| formula | symmetry | case | functional | remark | result | measured |
|---|---|---|---|---|---|---|
| Mn2CoSn | F-43m | -1% biaxial strain in the (111) plane | HSE | doubtful: the run may have ended in a false, metastable or unconverged electronic or spin state | magnetic moment 2.26 Bohr magnetons per atom | unstrained Mn2CoSn (F-43m): saturation moment per atom = 0.745 μB (polycrystal, 5 K, SQUID) |
| ordered SrCd2Al0.5In0.5Si | C2, monoclinic | under 1.5 GPa | GGA-PBEsol | - | V/N 22.5 Å^3/atom | - |
| InAl3P2Sb2 | R3m | - | r²SCAN | - | hole effective mass (harmonic mean over directions) 0.250 m₀ | - |
| Al4AsSe3 | I4/mmm, tetragonal | - | SevenNet-0 (machine-learned potential) | - | elastic stiffness coefficient c44 23.41 GPa; ν_H 0.309; longitudinal acoustic velocity (polycrystalline average) 5.114 km s⁻¹; polycrystalline transverse sound velocity 2.689 km s⁻¹; Debye temperature derived from elastic moduli 337.9 K | - |
| SnGe5S2Te4 | Cm, monoclinic | +2% strain along the [100] axis, no transverse cell relaxation | r²SCAN | - | lowest zone-center optical phonon frequency (negative if imaginary) 21.42 cm⁻¹ | - |
| CaSnF6 | Fm-3m, cubic | - | LAK | - | V/N 18.8 Å^3/atom | - |
| Ba3Ca2SnS6 | C2, monoclinic | - | r²SCAN | - | electron effective mass 0.49 m₀ | - |
| ordered HfTa1.5Nb0.5C2 | C2, monoclinic | - | r²SCAN | - | electronic DOS in a window of about ±0.4 eV centered on the Fermi energy 0.300 states/eV per atom; largest normal-mode wavenumber at the simulation cell's Brillouin-zone center 702.7 cm⁻¹; mixing energy relative to HfNb2C2 and HfTa2C2 in the Immm structure -1.305 meV/atom | - |
| FrKF2 | R-3m, rhombohedral | (0001) in-plane biaxial strain of -1.2% | r2SCAN+SOC | - | E(ε) − E(0) 0.979 meV/atom; mean in-plane stress (negative in compression) -0.554 GPa | - |
| Al5Sb3Te3 | Pmm2, orthorhombic | - | GGA-PBEsol | doubtful | average high-frequency dielectric constant 9.962; static refractive index n(0) averaged over directions 3.156 | - |
| Cs2TiTeO6 | Fm-3m, cubic | - | r²SCAN | - | V/N 13.6 Å^3/atom | - |
| zirconium carbosulfide | R3m, rhombohedral | - | PET-OMat-S (machine-learned potential) | - | lowest zone-center optical phonon frequency (negative if imaginary) 184.1 cm⁻¹ | - |
| ZrNiCuAl | P-3m1, trigonal | - | PET-OMat-S (machine-learned potential) | - | formation enthalpy -0.51 eV atom⁻¹ | - |
| Ca2SeTe | P-6m2 | - | PET-OMAD-S (machine-learned potential) | without LO-TO splitting | highest phonon wavenumber at q = 0 (without LO–TO splitting) 224 cm⁻¹ | - |
| CaRhNiGa2 | I-4m2 | - | HSEsol | - | electronic DOS in a window of about ±0.2 eV centered on the Fermi energy 0.327 states/eV per atom | - |
| Ga5P4Sb | R3m | at 1.5 GPa | GGA-PBEsol | - | lowest zone-center optical phonon frequency (negative if imaginary) 38.48 cm⁻¹ | - |
| VTaNbC3 | P-3m1, trigonal | - | GGA-PBEsol | - | lowest zone-center optical phonon frequency (negative if imaginary) 78.21 cm⁻¹ | - |
| AlAsSiSe | P3m1 | - | DD-RSH-CAM | - | calculated energy band gap 1.90 eV | - |
| BaAuAlGe2 | I4mm, tetragonal | - | r2SCAN+SOC | - | formation enthalpy -0.52 eV atom⁻¹ | - |
| ordered Ga0.5Al0.5P0.5As0.5 | R3m, rhombohedral | uniaxially strained by -2% along [0001] | PET-MAD-S 1.6+D3(BJ) (machine-learned potential) | - | V/N 21.0 Å^3/atom | - |
| In4AlP4Sb | Imm2 | - | r²SCAN | - | electron effective mass 0.09 m₀ | - |
| diindium pentatelluride | I4/m, tetragonal | (001) in-plane biaxial strain of -4.5%, no out-of-plane cell relaxation | GGA-PBEsol | - | lowest zone-center optical phonon frequency (negative if imaginary) 34.29 cm⁻¹ | - |
| Ti4Si2CN | P-3m1, trigonal | - | DFT-LDA | - | calculated energy band gap 0.00 eV | - |
| SrMo2Si2C | P4/mmm, tetragonal | +3.6% [100]/[001] shear strain | PET-OMAD-S (machine-learned potential) | without LO-TO splitting | highest phonon wavenumber at q = 0 (without LO–TO splitting) 590 cm⁻¹ | - |